Calculated properties

Within PET-OMat-S (machine-learned potential), YIn4N5 in I4/mmm (using the YSc4N5 cell parameters) (remark: without LO-TO splitting) is found to have a top zone-centre optical mode of 588 cm^-1.
Within DFT-LDA, Cd6S2Se3Te in P3m1 (remark: without LO-TO splitting) is found to have a top zone-centre optical mode of 289 cm^-1.
Within r²SCAN, WMo2C3 in P-6m2 (pressure: 9 GPa) (remark: without LO-TO splitting) is found to have a top zone-centre optical mode of 743 cm^-1.
Within r2SCAN+rVV10, In3GaSe3S in P3m1 (biaxially strained by +3% in the (0001) plane, cell otherwise fixed) (remark: without LO-TO splitting) is found to have a top zone-centre optical mode of 264 cm^-1.
cubic perovskite KNbO3 (biaxially strained by +2.25% in the (001) plane, cell otherwise fixed) was studied in PET-OMAD-S (machine-learned potential) (remark: without LO-TO splitting), where its top zone-centre optical mode equals 455 cm^-1. In the lab, unstrained KNbO3 (cubic, Pm-3m) shows a highest zone-centre phonon of 826 cm⁻¹ (710 K, LO3 mode, IR reflectance).
ScN in P63mc (using the InN cell parameters) was studied in GGA-PBEsol (remark: without LO-TO splitting), where its top zone-centre optical mode equals 523 cm^-1. In the lab, ScN (Fm-3m) shows a highest zone-centre phonon of 340.7 cm⁻¹ (film, spectroscopic ellipsometry).
Within GGA-PBEsol, GaAl4Sb5 in Imm2 ((100) biaxial strain, ε = +0.75%) (remark: without LO-TO splitting) is found to have a top zone-centre optical mode of 315 cm^-1.
L10 PtPd in P4/mmm (-0.5% biaxial strain in the (001) plane) was studied in EAM (force field) (remark: without LO-TO splitting), where its top zone-centre optical mode equals 195 cm^-1.
Within PET-OMAD-S (machine-learned potential), Ta2NbN3 in P-6 (remark: without LO-TO splitting) is found to have a top zone-centre optical mode of 698 cm^-1.
A sheet of GaSe was studied in GGA-PBEsol (remark: without LO-TO splitting), where its top zone-centre optical mode equals 313 cm^-1.
L12 PtNi3 was studied in GGA-PBE (remark: without LO-TO splitting), where its top zone-centre optical mode equals 247 cm^-1.
Hf2Ag in I4/mmm ((001) biaxial strain, ε = -1.5%) was studied in GGA-PBEsol (remark: doubtful: differences from other cells or methods may come from unequal k-meshes, smearings or other settings; without LO-TO splitting), where its top zone-centre optical mode equals 159 cm^-1.
Within Tersoff (force field), SiGe in Imm2 (-0.75% biaxial strain in the (100) plane) (remark: without LO-TO splitting) is found to have a top zone-centre optical mode of 526 cm^-1. Experimentally, Si0.5Ge0.5 (diamond-type random alloy, Fd-3m) has a highest zone-centre phonon of 490 cm⁻¹ (film, 300 K, Raman scattering).
Ru3Cu3Al2 in R-3m was studied in PET-OMat-S (machine-learned potential) (remark: without LO-TO splitting), where its top zone-centre optical mode equals 298 cm^-1.
Within RPBE, B1 RbBr (remark: without LO-TO splitting) is found to have a top zone-centre optical mode of 62 cm^-1. Measurements on RbBr (Fm-3m) find a highest zone-centre phonon of 88 cm⁻¹ (film, far-infrared transmission).
cubic GaSb ((001) biaxial strain, ε = +1.5%) was studied in MACE-MPA-0 (machine-learned potential) (remark: without LO-TO splitting), where its top zone-centre optical mode equals 196 cm^-1. When GaSb (F-43m) is measured, the highest zone-centre phonon is 226 cm⁻¹ (by Raman scattering, on a bulk sample).